Calculations on Ag4Cu3Al (Pmm2) (+2% biaxial strain in the (100) plane) with DFT (PBEsol) yield a DOS near EF (about ±0.2 eV) of 0.309 states/eV per atom, a ΔE vs. the undeformed cell of 6.020 meV per atom and a mean in-plane stress (negative in compression) of 3.493 GPa.

Calculations on rhombohedral tin zinc sulfide SnZnS2 (R3m, No. 160) (constrained to the SnZnSe2 lattice) with GLLB-SC yield a reciprocal of the direction-averaged inverse hole effective mass of 0.856 m0.

Experiment gives unstrained SrSn2As2 (R-3m) a volume of 27.27 Å³/atom (diffraction). Calculations on SrSn2As2 (R-3m) (+1.6% biaxial strain in the (0001) plane) with DFT (PBEsol) yield a V/N of 28 Å³ per atom.

Calculations on rhombohedral bismuth ruthenium iron oxide Bi2RuFeO6 (R3, No. 146) ((0001) in-plane biaxial strain of +2.4%, no out-of-plane cell relaxation) with DFT (PBE) (remark: not the ground state) yield an average nearest-neighbor distance of 2.092 Å, a distance from iron to the closest atom in its first coordination shell of 1.989 Å and a d_max from Fe to its first coordination shell of 2.285 Å.

Experiment gives GaP (F-43m) an electron mass of 0.25 m_e (n-type, cyclotron mass, B along [100], pulsed-field cyclotron resonance). Calculations on wurtzite GaP (P63mc) with DFT (PBE) yield an electron effective mass of 0.18 m0.

With MACE-MPA-0 (machine-learned potential), we obtain for tetragonal intermetallic MnCo4Ni3 (P-4m2, No. 115) (uniaxially strained by +2% along [001], zero transverse strain) a ΔE vs. the undeformed cell of 3.736 meV per atom and an applied uniaxial stress (σ > 0 for tension) of 5.304 GPa.

With SevenNet-0 (machine-learned potential), we obtain for cubic rhenium iron silicide ReFe2Si (Fm-3m, No. 225) a heat of formation of -0.3 eV per atom.

With GFN1-xTB (tight binding), we obtain for tetragonal ordered GaP0.8As0.2 (I-4m2, No. 119) (remark: without LO-TO splitting) a highest phonon wavenumber at q = 0 (without LO–TO splitting) of 341 cm-1.

As measured, Te (P3121) has a volume of 33.94 Å³/atom (diffraction). With r2SCAN+D3(BJ), we obtain for Te-I a V/N of 34 Å³ per atom.

Calculations on collapsed tetragonal CaFe2As2 (I4/mmm, No. 139) with LAK yield a DOS near EF (about ±0.2 eV) of 0.452 states/eV per atom.

With PET-OMat-S+D3(BJ) (machine-learned potential), we obtain for chalcopyrite CdSiAs2 (+1.5% (001) biaxial strain) a ΔE vs. the undeformed cell of 2.532 meV per atom and a mean in-plane stress (negative in compression) of 1.067 GPa.

In experiments on CaRuO3 (Pnma), the volume is 11.29 Å³/atom (diffraction). Calculations on cubic CaRuO3 (Pm-3m, No. 221) with DFT (PBEsol) yield a V/N of 12 Å³ per atom.